crystal	space group	case	functional	remark	result	observed
tetragonal MgSc2CSn	P4/mmm, #123	-	DFT-PBEsol	-	volume 18 Å³ per atom	-
tetragonal LiNiBr4	I-4, #82	-	AM05+SOC	-	largest spin moment on one atom 1.458 μB; largest orbital moment on one atom, in size 0.143 μB	-
rhombohedral Bi3SbSe2Te4	R3m, #160	-	vdW-DF3-opt1	-	calculated smallest direct gap 0.482 eV	-
MgZnSe2	Pna21	-	DFT-PBEsol	-	mean electron effective mass 0.15 electron masses	-
tetragonal Ti2ZrNi	P4/mmm, #123	at the lattice parameters of Ti2NbNi	DFT-PBEsol	-	resistivity times mean free path, ρλ (in the basal plane) 8.161 10⁻¹⁶ Ω m²; resistivity times mean free path, ρλ (along c) 18.85 10⁻¹⁶ Ω m²	-
SnTiSe2Te2	P3m1	-	HSE06+D3(BJ)	-	elastic constant C33 51.89 GPa; elastic constant C44 13.51 GPa; Poisson's ratio (Hill average) 0.283	-
3R-MoSe2	R3m, #160	-	r²SCAN0	-	calculated band gap 2.1 eV	MoSe2 (3-layer polytype, R3m): optical gap 1.4 eV (nanostructure, 2 layers, 4 K, photoluminescence)
monoclinic GaAl3PSb3	Pm, #6	-	DFT-HSE06	-	calculated smallest direct gap 1.231 eV	-
cubic LiAg3TiSe4	P-43m, #215	-	TM	-	hole mass (harmonic mean over directions) 0.573 m_e	-
orthorhombic B2NAs	Pmn21, #31	-	DFT-HSE06	-	formation energy 0.0 eV per atom	-
rhombohedral Ca4N2HI	R-3m, #166	-	TASK	doubtful	hole mass (harmonic mean over directions) 1.148 m_e	-
orthorhombic ZnSnO3	Amm2, #38	-	DFT-PBEsol	-	lowest optical phonon at the zone centre (negative if imaginary) -26.74 cm⁻¹	-
tetragonal CaAl4	I4/mmm, #139	-	PET-MAD-S 1.6 (machine-learned potential)	-	formation energy -0.2 eV per atom	-
rhombohedral YZrAs2	R-3m, #166	-	optB88-vdW	-	formation energy -1.4 eV per atom	-
monoclinic NaHS	P21/m, #11	-	DFT-r2SCAN	without LO-TO splitting	highest zone-center phonon frequency 2636 cm⁻¹	-
triclinic AgAlCl3Br	P1, #1	at the lattice parameters of AgGaCl3Br	DFT-HSE06	-	calculated smallest direct gap 5.124 eV	-